r2SCAN meta-GGA run on Dy6Ni2Pb [Immm] finished: volume = 25.5 Å3/atom
r2SCAN+rVV10 run on Sc2MgO [P63/mmc] finished: bulk modulus K = 84 GPa
optB86b-vdW run on Sn3Te4 [R-3m] finished: volumetric mass density = 6.43 g/cm³, ΔE vs. competing phases = 23 meV per atom, density of states at the Fermi level = 0.55 per eV per atom
HSE06 hybrid DFT run on SrGaAsO [P63mc] finished: calculated bandgap energy = 2.15 eV
Boltzmann equation in r2SCAN+U, with W's mass set to 58.7 run on double perovskite Ba2NiWO6, temperature: 300, mass of: W, mass: 58.7 (remark: without scattering by spins) finished: average lattice thermal conductivity at 300 K (BTE, r2SCAN+U) with the atomic mass of one element changed = 5.91 W/m·K, κL along the highest-κL direction with one element's mass modified (BTE, r²SCAN+U, 300 K) = 5.91 W/m·K, κ_lat along the lowest-conductivity axis (T = 300 K, BTE, r²SCAN+U, mass of one atomic species changed) = 5.91 W/m·K, lattice thermal conductivity anisotropy ratio κ_max/κ_min at 300 K (BTE, r2SCAN+U, one element's mass changed) = 1.00, average isotopically pure lattice thermal conductivity at 300 K (BTE, r2SCAN+U, atomic mass of one element modified) = 5.97 W/m·K, r²SCAN+U phonon BTE thermal conductivity in the a direction at 300 K with a modified mass for one atomic species = 5.91 W/m·K
r2SCAN+rVV10 run on ZrSnSe4 [P-3m1], temperature: 300 finished: maximum directional lattice thermal conductivity at 300 K from the Boltzmann transport equation with r2SCAN = 9.89 W/m·K, mean κ_lat at 300 K with no phonon–isotope scattering (r2SCAN phonon BTE) = 7.17 W/m·K, relative weight of four-phonon processes in the scattering of heat-conducting phonons at 300 K (r2SCAN Boltzmann transport) = 6.0 %, mean free path above which phonons carry half of the heat at 300 K (Boltzmann transport, r²SCAN) = 39.6 nm, lattice contribution to the thermal conductivity along a at 300 K (Boltzmann transport, r2SCAN functional) = 9.89 W/m·K, lattice thermal conductivity along the b axis at 300 K (BTE, r2SCAN) = 9.89 W/m·K
r2SCAN+DMFT at 600 K with no U on the anions, paramagnetic, from the conductivity under 0.5 eV run on Ti6CN3 [P21/m] finished: plasma energy ħω_p from σ1(ω) below 0.5 eV in dynamical mean-field theory = 3.41 eV
r2SCAN meta-GGA run on YWN3 [C2/c] finished: r2SCAN energy gap over the average conduction-band effective mass = 1.48 eV/mₑ
r2SCAN meta-GGA run on orthorhombic Sr2Si [Pnma] finished: r2SCAN λep at 0.1 e⁻/atom doping = 0.44, logarithmic moment ω_log of the r2SCAN Eliashberg spectral function at a doping level of 0.1 e⁻/atom = 9.5 meV, anisotropic Tc at a doping of 0.1 electrons per atom (r2SCAN) = 0.8 K, SC transition temperature (r2SCAN, electron-doped, 0.1 e⁻/atom) = 0.7 K
r2SCAN meta-GGA run on α-Zr (10-10) surface [P63/mmc] finished: surface energy γ = 1.82 J/m^2; vs experiment: Zr (α (hcp), P63/mmc): mean surface energy 1.9 J/m²
HSE06 with spin-orbit coupling where it matters, at 300 K run on Zn2GaO2N [Cmc21] finished: electron density-of-states effective mass (HSE06) = 0.22 m0
AMSET without the carriers' screening of phonons (r2SCAN's bands fitted to HSE06's, with spin-orbit coupling) run on La2PdSe3 [Pnma] finished: μe (AMSET, 600 K) = 8 cm2/V·s, (S²σ)_max (n-type, T = 600 K, AMSET) = 6.4 μW/(cm K²), Seebeck coefficient calculated with AMSET at 600 K and an electron concentration of 10¹⁹ cm⁻³ = -408 uV/K, peak dimensionless figure of merit for electron carriers at 600 K with an assumed phonon thermal conductivity κph = 0.30, μe (AMSET, 600 K, second-best axis) = 7 cm2/V·s, Fröhlich scattering rate for electrons in the pristine material at 600 K = 247.0 per ps
r2SCAN meta-GGA run on NdRe2Ge2 [C2/m] finished: room-temperature resistivity = 71.6 micro-ohm cm
anisotropic Eliashberg theory in r2SCAN run on Pt7InGe2 [I4/mmm] finished: Tc (anisotropic Eliashberg, r2SCAN) = 0.0 K
HSE06 hybrid DFT run on InSe3 [P2/c] finished: volume = 35.7 Å3/atom
Boltzmann equation in r2SCAN+rVV10 run on Al2Sn4O10(O2) [P-1] finished: proportion of κL due to wave-like phonon tunnelling at 300 K (Boltzmann equation, r2SCAN) = 12.18 %, ratio of largest to smallest principal lattice thermal conductivity at 300 K from the phonon Boltzmann equation at the r²SCAN level = 1.72, minimum over directions of the lattice thermal conductivity κl at 300 K from r2SCAN Boltzmann transport = 2.47 W/m·K, mean phonon Γ/ω at 300 K (r2SCAN BTE) = 2.24 %, directionally averaged lattice thermal conductivity κL at 300 K from the r2SCAN phonon BTE = 3.15 W/m·K, average κ_lat (r2SCAN+vdW, 300 K, grain size 20 nm) = 2.04 W/m·K
Boltzmann equation in the hybrid HSE06 run on VO [Pmmn] (remark: without scattering by spins) finished: anisotropy factor κ_lat(max)/κ_lat(min) at T = 300 K from the BTE with the HSE06 hybrid functional = 1.37, κL along the lowest-κ direction at 300 K (HSE06, BTE) = 49.50 W/m·K, direction-averaged lattice thermal conductivity κ_lat at 300 K from the HSE06 phonon BTE = 58.44 W/m·K, average lattice thermal conductivity at 300 K for a grain size of 20 nm (HSE06) = 15.53 W/m·K
r2SCAN+rVV10 run on AgZn2GaS4 [I-42m] finished: maximum directional lattice thermal conductivity at 300 K from the Boltzmann transport equation with r2SCAN = 4.79 W/m·K
r2SCAN meta-GGA run on Li7In2 (01-11) surface [P-3m1] finished: electron work function = 2.97 eV
Boltzmann equation in r2SCAN+rVV10 run on MgCd4Te5 [I-4m2] finished: proportion of κL due to wave-like phonon tunnelling at 300 K (Boltzmann equation, r2SCAN) = 2.66 %, ratio of the largest to the smallest principal lattice thermal conductivity at 300 K in r2SCAN with van der Waals interactions = 1.25, smallest principal value of the lattice thermal conductivity tensor at 300 K from r²SCAN with van der Waals interactions = 3.02 W/m·K, mean relative phonon linewidth at 300 K (dispersion-corrected r2SCAN) = 2.2 %, directionally averaged lattice thermal conductivity κL at 300 K from the r2SCAN phonon BTE = 3.52 W/m·K
r2SCAN+rVV10 run on Pb4Se3S [P4/mmm] finished: volume = 28.3 Å3/atom
HSE06 hybrid DFT run on Gd6WO12 [R-3] finished: net spin moment = 0.00 Bohr magnetons per atom
r2SCAN, from the Fermi surface run on CuZnGa4 [Pmma] finished: average unscreened plasma frequency = 7.33 eV
r2SCAN+rVV10 run on AgInSnS4 (001) surface [Imma] finished: surface energy γ = 0.55 J/m^2
r2SCAN+rVV10 run on AgZnGaS3 [Cm] finished: elastic shear modulus = 25 GPa, tensile modulus = 68 GPa
r2SCAN meta-GGA run on Pd5Ge [C2/m] finished: net spin moment = 0.00 Bohr magnetons per atom
r2SCAN+rVV10 run on Sr2SnO4 (010) surface [Cmce] finished: surface energy γ = 0.96 J/m^2
RPBE run on GaNb4Se8 [F-43m], compare: mixture finished: RPBE equilibrium volume = 23.20 Å3/atom, formation energy computed using the RPBE functional = -0.749 eV per atom, highest RPBE on-site magnetic moment = 0.00 μ_B; vs experiment: volume 21.76 Å³/atom (diffraction)
r2SCAN meta-GGA run on ScRhSi2 [Pnma] finished: volumetric mass density = 5.61 g/cm³, ΔE vs. competing phases = -33 meV per atom, crystal binding energy relative to isolated atoms = 5.65 eV per atom, density of states at the Fermi level = 0.17 per eV per atom; vs experiment: density 5.62 g/cm³ (ordered YZn3 type, from lattice constants, X-ray diffraction)
Boltzmann equation in the hybrid HSE06 run on TiV2O6 [Cm], temperature: 300 (remark: without scattering by spins) finished: direction-averaged lattice thermal conductivity κ_lat at 300 K from the HSE06 phonon BTE = 8.24 W/m·K, κL along the lowest-κ direction at 300 K (HSE06, BTE) = 5.75 W/m·K, anisotropy factor κ_lat(max)/κ_lat(min) at T = 300 K from the BTE with the HSE06 hybrid functional = 1.72
isotropic Eliashberg theory in r2SCAN run on HoNiC2 [Amm2] finished: Tc (isotropic Migdal–Eliashberg) = 2.5 K
a fit to the RPA's screening (on r2SCAN's bands) run on BaCu2O2 [I41/amd] finished: range-separation parameter μ = 1.31 Å⁻¹